First-principles data

According to DFT-PBEsol, LuInC3N6 (space group R3) has a bulk modulus of 59 GPa.
At the hybrid DFT (HSE06) level, LaAlSeS (space group Pm) shows a density of 4.969 g/cm³, a mean distance to the nearest neighbour of 2.594 Å, a lattice constant a of 5.862 Å, a lattice constant b of 4.088 Å, a lattice constant c of 7.724 Å and a β of the conventional cell of 90.84 °.
According to DFT (r2SCAN), silver thiophosphate (space group Pmn2_1) ((100)-plane biaxial strain: +1%) has a calculated band gap of 1.44 eV. Measurements on unstrained Ag3PS4 (Pmn21) find a band gap of 2.43 eV (powder, diffuse reflectance).
At the MACE-MPA-0+D3(BJ) (machine-learned potential) level, Cd3Hg2Se2Te3 (space group R3m) shows a shear modulus (Hill average) of 11.98 GPa, a Young's modulus (Hill average) of 32.75 GPa, an elastic constant C11 of 62.50 GPa, an elastic constant C12 of 33.37 GPa, an elastic constant C13 of 27.99 GPa and an elastic constant C33 of 65.86 GPa.
According to rev-vdW-DF2, Sc2Zr2Au (space group I4/mmm) has a density of states within about 0.2 eV of the Fermi level of 1.175 states/eV per atom.
According to TPSS, SrAlSiN3 (space group P2_1) (remark: doubtful: it includes the strain energy of another functional's geometry) has an energy of formation of -1.33 eV/atom.
According to DFT (r2SCAN), Mg3Y2Hf (space group P4/mmm) has a density of 4.695 g/cm³, a mean distance to the nearest neighbour of 3.167 Å, a lattice constant a of 3.633 Å, a lattice constant c of 11.51 Å and a mean distance from the Hf site to its 8 nearest neighbours of 3.059 Å.
According to DFT (r2SCAN), Pt5Ag3 (space group R-3m) has a density of states within about 0.2 eV of the Fermi level of 0.641 states/eV per atom.
According to DFT (r2SCAN), body-centered cubic molybdenum ((110)-plane biaxial strain: +0.8%) has a density of states within about 0.2 eV of the Fermi level of 0.572 states/eV per atom, a mean Fermi velocity of 8.180 10⁵ m/s, a Drude plasma energy (mean over directions) of 8.566 eV, a resistivity times mean free path, ρλ (mean over directions) of 6.324 10⁻¹⁶ Ω m², an energy relative to the unstrained cell of 2.709 meV/atom and a mean in-plane stress, positive in tension of 3.505 GPa. As measured, Mo (Im-3m) has a product of resistivity and mean free path of 7.7 10⁻¹⁶ Ω m² (film, 295 K, by Fuchs' model, Fuchs-Sondheimer fit of resistivity against thickness). As measured, unstrained Mo (Im-3m) has a plasma energy of 7.46 eV (Drude fit by eye to infrared optical constants).
At the HSEsol level, BaNiGa (space group P-6m2) shows a calculated band gap of 0.00 eV.
At the rSCAN level, Sr2CaSnTeSe3 (space group Pm) shows a calculated band gap of 2.03 eV.
According to DFT-PBEsol, ZrTi2GeO8 (space group Cmmm) has a volume of 10.7 Å³/atom.
According to DFT (r2SCAN), HfTaPt10 (space group C2/m) (-1% biaxial strain in the (001) plane) has a lowest optical phonon at the zone centre (negative if imaginary) of 69.79 cm⁻¹.
According to MACE-MPA-0 (machine-learned potential), PtNi3O6 (space group R3) ((0001)-plane biaxial strain: +3%) has an energy relative to the unstrained cell of 13.19 meV/atom and a mean in-plane stress, positive in tension of 6.856 GPa.
At the DFT (LDA) level, SnGeS4 (space group Cmmm) shows an energy of formation of -0.23 eV/atom.
According to hybrid DFT (HSE06), platinum(II) sulfide (space group R3m) has a volume of 16.7 Å³/atom. In experiments on PtS (P42/mmc), the volume is 18.36 Å³/atom (diffraction).